DFT results

We ran PBEsol on Li2VNbO6 (space group Amm2) (using the Li2TaNbO6 cell parameters) and found that its average nearest-neighbour interatomic distance is 1.838 Å and its average distance from the V site to its 5 nearest neighbors is 1.838 Å.
When ordered Zr0.75Ti0.25O2 (space group P-4m2) is calculated with PET-OMAD-S (machine-learned potential), the V/N is 10.7 Å³/atom.
When PbGeAs2 (space group R3m) is calculated with PBE+D3(BJ), the ΔE_f is 0.16 eV atom⁻¹.
We ran PBEsol on cubic Ti2C ((110)-plane biaxial strain: +1.6%, cell clamped out of plane) and found that its N(E) within ~0.4 eV of E_F is 0.525 states/eV per atom, its energy difference ΔE with respect to the unstrained lattice is 7.168 meV atom⁻¹ and its mean in-plane stress σ_∥ (positive = tensile) is 5.485 GPa.
We ran PET-OMat-S (machine-learned potential) on FeCo2Mn (space group C2/m) and found that its V/N is 11.5 Å³/atom.
Measurements on HfO2 (monoclinic, P21/c) find a highest zone-centre phonon of 774 cm⁻¹ (highest Raman-active mode, Raman spectroscopy). We ran PBE on rutile HfO2 (space group P42/mnm) (remark: without LO-TO splitting) and found that its highest phonon wavenumber at q = 0 (without LO–TO splitting) is 778 cm-1.
When CoSb2 (space group Pa-3) is calculated with PBE, the N(E) within ~0.4 eV of E_F is 0.858 states/eV per atom.
When Os (space group P63/mmc) ((0001) biaxial strain, ε = +0.75%) is calculated with LDA, the N(E) within ~0.2 eV of E_F is 0.584 states/eV per atom and the average v_F is 7.888 10⁵ m/s.
When ordered In0.5Al0.5N (space group P3m1) ((0001)-plane biaxial strain: +1.5%, cell clamped out of plane) is calculated with LDA (remark: doubtful), the average electronic part of the relative permittivity is 6.186.
We ran PBEsol on IrO2 (space group P42/mnm) (-2% uniaxial strain along [001]) and found that its lowest zone-center optical phonon frequency (negative if imaginary) is 168.5 cm-1.
We ran PBEsol on BiAlS3 (space group R3c) and found that its computed band-gap energy is 1.30 eV.
We ran PBEsol on CuBS2 (space group I-42d) (+1% biaxial strain in the (001) plane) (remark: doubtful) and found that its ε_⊥ (normal to the (001) plane) is -1.179 %.
When PbClI (space group F-43m) is calculated with MACE-MPA-0 (machine-learned potential), the V/N is 35.7 Å³/atom.
Experimentally, unstrained ReBiO4 (Cmcm) has a volume of 13.20 Å³/atom (diffraction). We ran PET-MAD-S 1.6 (machine-learned potential) on ReBiO4 (space group Cmcm) (-2% uniaxial strain along [001]) and found that its V/N is 13.1 Å³/atom.
When unstrained Ba2YNbO6 (Fm-3m) is measured, the highest zone-centre phonon is 806 cm⁻¹ (powder, Raman). When Ba2YNbO6 (space group Fm-3m) ((111)-plane biaxial strain: +2%, cell clamped out of plane) is calculated with PBEsol (remark: without LO-TO splitting), the highest phonon wavenumber at q = 0 (without LO–TO splitting) is 762 cm-1.
We ran r2SCAN on K3TaO8 (space group I-42m) (+1.5% biaxial strain in the (001) plane) and found that its conduction-band effective mass is 1.46 m_0.
We ran r2SCAN on Pt2S2SeTe (space group P3m1) and found that its N(E) within ~0.4 eV of E_F is 0.520 states/eV per atom.
When Sn2Ge3SiN8 (space group C2) (+1.2% biaxial strain in the (001) plane) is calculated with PBE, the cell parameter a is 10.11 Å, the b lattice parameter is 7.041 Å, the unit-cell parameter c is 7.072 Å, the density is 5.582 g/cm³, the average nearest-neighbour interatomic distance is 1.859 Å and the shortest Si–neighbor distance in the first coordination shell is 1.776 Å.
Measurements on unstrained CdS (wurtzite, P63mc) find a density of 4.83 g/cm³. We ran PBE on CdS (space group P63mc) ((10-10) biaxial strain, ε = -0.5%) and found that its unit-cell parameter c is 13.62 Å, its density is 4.618 g/cm³, its average nearest-neighbour interatomic distance is 2.564 Å, its shortest Cd–neighbor distance in the first coordination shell is 2.563 Å, its largest Cd–ligand distance in the first coordination shell is 2.567 Å and its ε_⊥ (normal to the (10-10) plane) is 0.527 %.
We ran PBE on a sheet of GaTe (+1.5% biaxial strain in its plane) and found that its directionally averaged hole effective mass (harmonic mean) is 1.487 m_0, its energy difference ΔE with respect to the unstrained lattice is 3.077 meV atom⁻¹ and its mean normal membrane stress (tension positive) is 0.967 N/m.
When KTi2TaO6 (space group P4mm) (at 10 GPa) is calculated with r2SCAN (remark: not the ground state), the V/N is 11.7 Å³/atom.
When Ga8N5P3 (space group P3m1) is calculated with rev-vdW-DF2, the V/N is 16.9 Å³/atom.
We ran MACE-MPA-0 (machine-learned potential) on CaGaAlTe4 (space group I222) and found that its incompressibility is 26 GPa.
We ran MACE-MPA-0 (machine-learned potential) on CuCo2BiO4 (space group C2/m) (remark: without LO-TO splitting) and found that its highest phonon wavenumber at q = 0 (without LO–TO splitting) is 561 cm-1.